Calculated properties

At the r²SCAN level, NaAuAl$_{2}$Se$_{4}$ (space group I-4) shows a hole effective mass m$_{h}$* harmonically averaged over directions of 1.462 m₀ and a highest zone-center phonon frequency of the computed cell of 362.9 cm⁻¹.

According to HSE06+D3(BJ), Pt$_{3}$S$_{4}$Se$_{2}$ (space group C2/m) has a calculated bandgap of 0.3 eV.

At the MN15-L level, Fr$_{2}$MoOI$_{5}$ (space group I4mm) (uniaxial strain ε = -4.5% along [110]) (remark: not the ground state) shows a magnetic moment per atom of 0.1 Bohr magnetons per atom.

According to HISS, CsBiIn2Br6 (space group R3) has an effective mass of electrons of 1.10 m₀.

According to MACE-MPA-0 (machine-learned potential), ScInGaN$_{3}$ (space group P3m1) (uniaxial strain ε = +0.75% along [0001]) has a strain energy E$_{s}$ of 0.633 meV atom⁻¹ and a σ (uniaxial, tension positive) of 2.397 GPa.

According to HISS+SOC, CaSnSeO$_{6}$ (space group P312) has an effective mass of electrons of 0.47 m₀.

At the r²SCAN level, TaRu$_{5}$Al$_{4}$ (space group P4/mmm) shows a ρ(300 K) of 13 μΩ·cm.

At the r2SCAN+D3(BJ) level, Li$_{3}$Sb (space group Fm-3m) shows a calculated bandgap of 1.1 eV. Experiment gives it a band gap of 1.25 eV (β).

At the HSE06 level, A15 V3Sn (space group Pm-3n) (+1% biaxial strain in the (001) plane) shows a calculated bandgap of 0.0 eV. When unstrained V3Sn (A15, Pm-3n) is measured, the band gap is 0 eV (a metal, no gap).

At the TASK level, AlNH$_{2}$ (space group Cm) shows a calculated bandgap of 6.2 eV.

At the HSE06 level, Ba2LaRuO6 (space group R-3) (-0.75% biaxial strain in the (0001) plane) (remark: not the ground state) shows a magnetic moment per atom of 0.3 Bohr magnetons per atom.

At the r²SCAN level, In3GaAs3Sb (space group Pm) shows an a of 7.496 Å, a b of 4.316 Å, a lattice constant c of 7.515 Å, a crystallographic density D$_{x}$ of 5.510 g/cm³, a nearest-neighbor distance averaged over all atoms of 2.587 Å and an interaxial angle β in the conventional cell of 109.4 degrees.

At the r2SCAN+D3(BJ) level, Cd$_{4}$SbAs$_{3}$Br$_{4}$ (space group Cm) (remark: doubtful: it relaxed to a cell whose proportions differ from the given one's by over 8%) shows a bulk elastic modulus of 15 GPa.

At the r²SCAN level, CuIn$_{2}$PS$_{2}$ (space group I-4m2) shows a lowest zone-centre optic mode frequency (negative when imaginary) of 57.13 cm⁻¹, an average lattice thermal conductivity at room temperature of 7.962 W/m·K, a lattice thermal conductivity perpendicular to the c axis at room temperature of 8.820 W/m·K and an isotopically pure lattice thermal conductivity κ$_{pure}$ at room temperature, averaged over x, y and z of 7.989 W/m·K.

According to PET-MAD-S 1.6 (machine-learned potential), TiTaNbIr (space group F-43m) (-1.5% (001) biaxial strain, out-of-plane dimension fixed) (remark: without LO-TO splitting) has a highest-frequency Γ mode without LO–TO splitting of 247 cm⁻¹.

According to PBE0, FeGe$_{2}$ (space group P4$_{2}$/mnm) has a mean atomic volume of 16 A^3/atom.

At the LDA level, HP1-SiS$_{2}$ (uniaxial strain ε = +2.4% along [010]) shows a lowest zone-centre optic mode frequency (negative when imaginary) of 82.09 cm⁻¹.

According to HSEsol, In$_{4}$AlNSb$_{4}$ (space group R3m) has a mean atomic volume of 29 A^3/atom.

According to PBEsol, CsNaNb$_{2}$O$_{6}$ (space group Pm) (remark: doubtful: it relaxed to a cell whose proportions differ from the given one's by over 8%) has a hole effective mass m$_{h}$* harmonically averaged over directions of 1.615 m₀, an isotropic shear modulus μ (Hill approximation) of 27.24 GPa, an E$_{Hill}$ of 71.12 GPa, a Poisson's ratio (Voigt–Reuss–Hill average) of 0.305 and a v$_{L}$ (polycrystal) of 4.509 km/s.

According to r²SCAN, InAlBP$_{3}$ (space group Cm) (remark: doubtful: the result may have an error that comes from the set-up or the analysis) has a mean radius of the first coordination shell around the phosphorus site of 2.191 Å.

At the LDA level, Be5S4Te (space group I-4m2) shows a Debye temperature from elastic wave velocities of 577.1 K.

According to DD-r2SCANH, InNbO$_{4}$ (space group P2/c) has a calculated min. direct gap of 5.677 eV.

According to OFR2, HfNb$_{2}$N (space group P4/nmm) has a density of states within about 0.2 eV of the Fermi energy of 0.809 states/eV per atom.

At the PBEsol level, Cd3Be3S2Se4 (space group P3m1) shows a lowest zone-centre optic mode frequency (negative when imaginary) of 26.60 cm⁻¹.

At the r²SCAN level, orthorhombic WP (uniaxial strain ε = +2% along [100]) shows an a of 5.852 Å, a b of 3.254 Å, a lattice constant c of 6.162 Å, a crystallographic density D$_{x}$ of 12.16 g/cm³, a nearest-neighbor distance averaged over all atoms of 2.472 Å and a minimum distance from P to its nearest neighbors of 2.472 Å. Experimentally, WP (MnP-type orthorhombic, Pnma) has a = 5.722, b = 3.243, c = 6.211 Å (300 K, Pnma setting, powder X-ray diffraction, on the paper's own axes). Experimentally, unstrained WP (MnP-type, Pnma) has a density of 12.3 g/cm³.

At the PBEsol level, Sc$_{2}$GaAlN$_{4}$ (space group I-4) shows a static dielectric constant of 12.

At the r²SCAN level, CsCl3 (space group R-3m) shows a lowest zone-centre optic mode frequency (negative when imaginary) of 67.68 cm⁻¹, a relative permittivity ε$_{r}$ (electronic contribution, averaged over directions) of 3.152, an isotropically averaged refractive index n(λ → ∞) of 1.775 and an optical anisotropy Δn (n$_{e}$ − n$_{o}$) of 0.616.

According to PBEsol, KRbAsOF$_{5}$ (space group Imm2) has a mean atomic volume of 17 A^3/atom.

According to PBEsol, K$_{3}$TaS$_{4}$ (space group P-43m) has a lowest zone-centre optic mode frequency (negative when imaginary) of 37.42 cm⁻¹, an average lattice thermal conductivity at room temperature of 0.469 W/m·K and an isotopically pure lattice thermal conductivity κ$_{pure}$ at room temperature, averaged over x, y and z of 0.469 W/m·K.

According to r2SCAN+rVV10, Lu2AlInO6 (space group P21/c) (remark: doubtful) has a hole effective mass m$_{h}$* harmonically averaged over directions of 2.631 m₀.

At the r2SCAN+rVV10 level, 3R-TaS$_{2}$ shows a density of states within about 0.2 eV of the Fermi energy of 0.748 states/eV per atom and a Fermi-surface average of v$_{F}$ of 2.692 10⁵ m/s.

According to SevenNet-0 (machine-learned potential), Ba$_{2}$Rh$_{2}$Zn (space group R-3m) (remark: doubtful: it relaxed to a cell whose proportions differ from the given one's by over 8%; without LO-TO splitting) has a highest-frequency Γ mode without LO–TO splitting of 220 cm⁻¹.